First-principles data

Q: What does PBE give for HfOsIrSn in F-43m?
A: The magnetization M is 0.2 μ_B/atom.

Q: What does r2SCAN+rVV10 give for ThCl2F2 in I4/m?
A: The formation energy is -3.5 eV atom⁻¹.

Q: What does r2SCAN+U fit to orders give for α-NaFeO2 in R-3m (transition: Néel)?
A: The Curie-Weiss temperature from energy mapping is 69 K.

Q: What does r2SCAN give for NaAg2LuF8 in I422?
A: The formation energy is -2.6 eV atom⁻¹.

Q: What does r2SCAN give for LiCaPb in P-6m2?
A: The compression modulus is 33 GPa.

Task: estimate the r2SCAN+rVV10 result for FeO(OH) in Pca21.
Answer: mean atomic volume 8 Å³ per atom
Experiment gives FeO(OH) (Cmc21) a volume of 9.31 Å³/atom (diffraction).

Task: estimate the r2SCAN result for ZnAlPSe in Pbam.
Answer: formation energy -0.7 eV atom⁻¹

Q: What does r2SCAN give for ThTi2Si2C in Pmmn?
A: The mean atomic volume is 18 Å³ per atom.

Task: estimate the r2SCAN result for Y2GaGe2 in Immm.
Answer: magnetization M 0.0 μ_B/atom

Q: What does r2SCAN+rVV10 give for α-PbSnF4 in P4/nmm?
A: The formation energy is -2.5 eV atom⁻¹.

Task: estimate the PBE result for VCr2P in I-4.
Answer: mean atomic volume 12 Å³ per atom

Task: estimate the r2SCAN+rVV10 result for AgAuTe2 in I-42d.
Answer: mean atomic volume 24 Å³ per atom

Task: estimate the r2SCAN+rVV10 result for KLu2AuO4 in P-3m1.
Answer: magnetization M 0.0 μ_B/atom

Q: What does r2SCAN+U give for Ca2Mn2AsF5 in I4mm?
A: The formation energy is -2.9 eV atom⁻¹.

Task: estimate the r2SCAN result for La3VAs5 in P63/mcm.
Answer: magnetization M 0.2 μ_B/atom

Q: What does r2SCAN give for Ca2SiB7 in Cmmm?
A: The compression modulus is 113 GPa.

Q: What does r2SCAN give for LuCu3BeS4 in Pc?
A: The mass per unit volume is 5.49 g cm⁻³ and the cohesive energy is 4.47 eV atom⁻¹.

Task: estimate the r2SCAN+U+rVV10 result for Li3MoCl6 in P31m.
Answer: calculated band-gap energy 3.3 eV

Task: estimate the HSE06 result for CsLuO2 in P-3m1.
Answer: formation energy -2.6 eV atom⁻¹

Task: estimate the r2SCAN+rVV10 result for LaMnSnF in P4/nmm.
Answer: mass per unit volume 6.62 g cm⁻³, E_compound − E_competing phases 24 meV atom⁻¹, cohesive energy 4.87 eV atom⁻¹ and Fermi-level density of states 0.03 per eV per atom

Q: What does PBE give for Hf2WRe3 in P63/mmc?
A: The magnetization M is 0.0 μ_B/atom.

Q: What does optB86b-vdW give for NaCuSe in P4/nmm?
A: The formation energy is -0.6 eV atom⁻¹.

Q: What does HSE06 give for PdI2Br in Cc?
A: The calculated E_g (direct) is 0.85 eV.

Q: What does r2SCAN give for Li4Mn5O9 in P1?
A: The magnetization M is 1.2 μ_B/atom.

Q: What does r2SCAN give for hexagonal Fe2P?
A: The maximum local moment m_max is 2.46 μ_B, the magnetization is 1.11 T, the absolute spin polarisation at the Fermi level is 62 % and the E(lowest non-FM order) − E(FM) is 35 meV per magnetic atom.
In the lab, it shows an ordered moment of 0.92 μB (single crystal, for Fe, 77 K, polarized neutron diffraction at liquid-nitrogen temperature) and a net moment of 0.98 μB/atom (by magnetisation measurements, on a single crystal).

Task: estimate the r2SCAN result for NaHf2N3 in Cmc21.
Answer: magnetization M 0.0 μ_B/atom

Task: estimate the PBE result for Gd2Zn6Ge3 in P-62m.
Answer: maximum local moment m_max 6.95 μ_B, magnetization 0.00 T, absolute spin polarisation at the Fermi level 0.0 % and E(lowest non-FM order) − E(FM) -5 meV per magnetic atom

Task: estimate the PBE result for Ca3Ir4Si4 in I-43m.
Answer: formation energy -0.9 eV atom⁻¹

Q: What does r2SCAN give for LuCu3Se3 in P-31m?
A: The mean atomic volume is 19 Å³ per atom.

Task: estimate the DD-r2SCANH with spin-orbit coupling result for Ba2Be2HfO6 in Immm.
Answer: DD-r²SCANH direct–fundamental gap difference E_g,dir − E_g 0.00 eV

Q: What does r2SCAN+rVV10 give for CsCuCdS2 in Cmme?
A: The compression modulus is 27 GPa.

Q: What does r2SCAN+rVV10 with independent particles and HSE06's gap give for Li2MgSnSe4 in Pc (gap: HSE06, wavelength: 589, thickness: 500)?
A: The polarization-dependent absorption edge shift is 0.06 eV, the absorption coefficient at 589 nm is 0.00 per μm, the theoretical maximum solar cell efficiency for a film 500 nm thick is 5.7 %, the IPA optical dielectric constant is 5.03 and the Abbe number is 9.9.